Simulation summary

DFT-LDA predicts that hexagonal ZrRuP (biaxially strained by -0.5% in the (112̄0) plane) has a theoretical energy gap of 0.00 eV. Measurements on unstrained ZrRuP (P-62m) find a band gap of 0 eV (a metal, no gap). DFT-LDA predicts that Pb₆Cd₂TeSSe₆ (I4mm, No. 107) has a theoretical energy gap of 0.00 eV. HSE06 hybrid DFT predicts that PdGeS (Pca2₁, No. 29) (biaxially strained by +1.5% in the (010) plane) has a theoretical energy gap of 0.42 eV. HSE06 hybrid DFT predicts that CsAg₂P (I4₁/amd, No. 141) (same cell size and shape as CsAu₂P) has a theoretical energy gap of 1.78 eV. HSE06 hybrid DFT predicts that AuIn2 (Fm-3m) (+3% biaxial strain in the (110) plane) has a theoretical energy gap of 0.00 eV. Experiment gives unstrained AuIn2 (Fm-3m) a band gap of 0 eV (a metal, no gap). optB86b-vdW gives TiCoNiAl (P4/nmm, No. 129) a theoretical energy gap of 0.00 eV. HSE06 hybrid DFT predicts that YZr₈ (P6/mmm, No. 191) (same cell size and shape as ScZr₈) has a theoretical energy gap of 0.00 eV. DFT (PBEsol) gives ZrIrSi (P6̄2m, No. 189) a theoretical energy gap of 0.00 eV. In the lab, ZrIrSi (C37 (Co2Si type), Pnma) shows a band gap of 0 eV (a metal, no gap). optB86b-vdW gives Zr₂FeIn₃ (P6₃/mmc, No. 194) (remark: not the ground state) a theoretical energy gap of 0.00 eV. r2SCAN0 predicts that SnGeTe₄ (P4̄2c, No. 112) has a theoretical energy gap of 0.38 eV. r2SCAN meta-GGA predicts that InGaAs₂ (R3̄m, No. 166) (biaxially strained by -0.75% in the (112̄0) plane) has a theoretical energy gap of 0.00 eV. As measured, Ga0.5In0.5As (alloy) has a band gap of 0.8 eV (polycrystal, 100 K, direct, n = 5e16 to 2.5e18 cm-3, photoconductivity). r2SCAN meta-GGA gives Zr₂TiPd₂Ni₂As₄ (Pm, No. 6) (+3% biaxial (001) strain at constant perpendicular cell length) a theoretical energy gap of 0.00 eV. DFT (PBEsol) predicts that Ni₃Ir₄ (I4/mmm, No. 139) has a theoretical energy gap of 0.00 eV. HSE06 hybrid DFT gives ScTa2Al4 (I4/mmm) (on the lattice of ScTa2Ga4) a theoretical energy gap of 0.00 eV. r2SCAN meta-GGA predicts that Cr₃GaHfSe₈ (R3m, No. 160) (magnetic ordering: UUD) has a theoretical energy gap of 0.59 eV. HSE06 hybrid DFT gives SrCuBr₄ (I4/mcm, No. 140) a theoretical energy gap of 1.50 eV.